baddeleyite-type hafnium(IV) oxide, -1.5% (001) biaxial strain by GW (G0W0@PBE) → theoretical E_gap 5.68 eV [lab value: unstrained HfO2 (monoclinic, P21/c): band gap = 5.8 eV]
VRh3 [Pm-3m], -0.8% biaxial strain in the (001) plane by vdW-DF-C09 → theoretical E_gap 0.00 eV
cubic titanium trialuminide, -0.75% (001) biaxial strain by r2SCAN meta-GGA → theoretical E_gap 0.00 eV [lab value: unstrained TiAl3 (phase not stated): band gap = 0 eV (metallic, no gap)]
rhombohedral FeMgCl6 [R-3], antiferromagnetic order between adjacent (10-11) planes by GGA-PBEsol → theoretical E_gap 0.00 eV
trigonal AlCuRbF6 [P312] by rSCAN → theoretical E_gap 0.00 eV
γ-elemental nitrogen, under 4 GPa pressure by TASK → theoretical E_gap 7.11 eV [lab value: N2 (Pa-3): optical gap = 8.5 eV (film, 6 K, VUV absorption)]
orthorhombic Cu2CeLa3O8 [Amm2], under 6 GPa pressure by HSE06 hybrid DFT → theoretical E_gap 0.00 eV
monoclinic C2H6Hg [P2_1/c] by GW (G0W0@HSE06) → theoretical E_gap 6.50 eV
trigonal SnZrHfSe6 [P312] by LDA+U → theoretical E_gap 0.00 eV
rhombohedral Zn2HgBeSe4 [R3m], [0001] axis strained uniaxially by +3% by HSE06 hybrid DFT → theoretical E_gap 1.10 eV
tetragonal Bi2Ca5O2 [P4/mmm], under biaxial strain of +3.6% in the (001) plane, other dimensions fixed by HSE06 hybrid DFT → theoretical E_gap 1.61 eV
PbCdTe2 [C2/m], on the lattice of PbZnTe2 by HSE06 hybrid DFT → theoretical E_gap 0.67 eV
monoclinic ordered Si0.5Ge2.5N4 [Pm], +5.4% [001]/[010] shear strain by GW (G0W0@r2SCAN) → theoretical E_gap 4.59 eV
MoNi2Ga [P4/mmm] by GGA-PBEsol → theoretical E_gap 0.00 eV
C6I6 [P21/c] by rVV10 → theoretical E_gap 0.96 eV
hexagonal calcium difluoride (CaF2) [P6_3/mmc], under 4 GPa pressure by GGA-PBEsol → theoretical E_gap 6.20 eV [lab value: CaF2 (Fm-3m) at ambient pressure: band gap = 12.0 eV (298 K)]